Calculated properties

When Cl2Cr (Pnnm) is measured, a = 6.621, b = 5.957, c = 3.48 Å (diffraction, on the paper's own axes). We ran BLYP on Cl2Cr in Pnnm (remark: it relaxed far from the starting structure) and found that its lattice parameter along the a axis is 11.281 Å, its unit-cell edge length b is 11.628 Å and its unit cell dimension c is 3.433 Å. Experiment gives CrO4Pb (P21/c) a bulk modulus of 57 GPa (powder, 295 K, X-ray diffraction in a diamond cell). When crocoite (CrO4Pb) is calculated with BLYP, the bulk modulus B is 19 GPa. When BiCdClO2 (P21/m) is measured, a = 7.588, b = 4.14, c = 6.059 Å (293 K, powder X-ray diffraction, on the paper's own axes). When BiCdClO2 in P21/m is calculated with DFT (PBEsol), the lattice parameter along the a axis is 6.065 Å, the unit-cell edge length b is 4.169 Å, the unit cell dimension c is 7.530 Å and the angle between the a and c axes is 99.57 deg. We ran HSEsol on EuCdGeS4 in Ama2 and found that its formation energy is -1.12 eV atom⁻¹. Experimentally, I2Mn (P-3m1) has an ordered moment of 4.6 μB (CdI2 type, for Mn, helimagnetic phase). We ran DFT (PBE) on I2Mn in P-3m1 and found that its site-resolved spin magnetic moment of Mn is 4.42 μ_B. Experiment gives BiMnO3 (monoclinic perovskite, C2) an ordered moment of 3.2 μB (for Mn, 20 K, neutron powder diffraction). When BiMnO3 in C2/c is calculated with r²SCAN+D3, the site-resolved spin magnetic moment of Mn is 3.79 μ_B. Measurements on CsSnCl3 (Pm-3m) find a band gap of 2.83 eV (cubic perovskite, powder, 300 K, UV-visible diffuse reflectance). When cubic CsSnCl3 in Pm-3m (on the r2SCAN+rVV10 structure) is calculated with QSGW with the vertex, the calculated band gap is 2.27 eV. In the lab, BaMoO4 (I41/a) shows a bulk modulus of 56 GPa (scheelite, high-pressure synchrotron powder X-ray diffraction). When scheelite-type BaMoO4 in I41/a is calculated with RPBE, the bulk modulus B is 46 GPa.